Calculated properties

Crystal & Space group & System & Theory & Result & experimental value \\
\hline
Sr2MgWO6 & I4/m & +2% biaxial strain in the (001) plane & HSE06@PBE & calculated bandgap energy 4.73 eV & unstrained Sr2MgWO6 (I4/m): optical gap = 3.6 eV (at room temperature, from the onset of optical absorption) \\
B3 ZnO & - & - & DFT-LDA & atomic volume 11.4 Å^3/atom & ZnO (P63mc): volume = 11.80 Å³/atom (diffraction) \\